DFT results

| Formula | Space group | experiment | Functional | Result |
|---|---|---|---|---|
| hexagonal EuPtBi | P63mc | - | DFT-r2SCAN | magnetic moment per atom 0.0 μB per atom |
| Ca4FeO5 | R-3m | - | r²SCAN+U+rVV10 | density 3.84 g/cm3; decomposition energy ΔEd (compound minus competing phases) 22 meV/atom |
| AlPS4 | I-4 | - | DFT-HSE06 | calculated band gap 3.4 eV |
| cubic ScPd | Pm-3m | - | DFT-r2SCAN | bulk modulus B 122 GPa |
| orthorhombic Ge2ON2 | Cmc21 | volume 13.68 Å³/atom (diffraction) | DFT-PBE | volume 14 Å3/atom |
| trigonal Sr2ZrN2 | P-3m1 | - | vdW-DF-cx | magnetic moment per atom 0.0 μB per atom |
| orthorhombic BaLa3O4N | Cmc21 | - | DFT-PBE | formation energy -2.7 eV/atom |
| trigonal Li2CdGe | P-3m1 | - | DFT-r2SCAN | bulk modulus B 41 GPa |
| rhombohedral Ni3Fe3Se8 | R-3m | - | DFT-r2SCAN | volume 19 Å3/atom |
| monoclinic Mn2Fe6O11 | C2/m | - | r²SCAN+rVV10 | formation energy -1.7 eV/atom |
| cubic rubidium calcium fluoride | - | band gap 10.9 eV | DFT-HSE06 | calculated minimum direct band gap 8.82 eV |
| orthorhombic Rb2Ag2GeS4 | Fddd | - | r²SCAN+rVV10 | formation energy -0.8 eV/atom |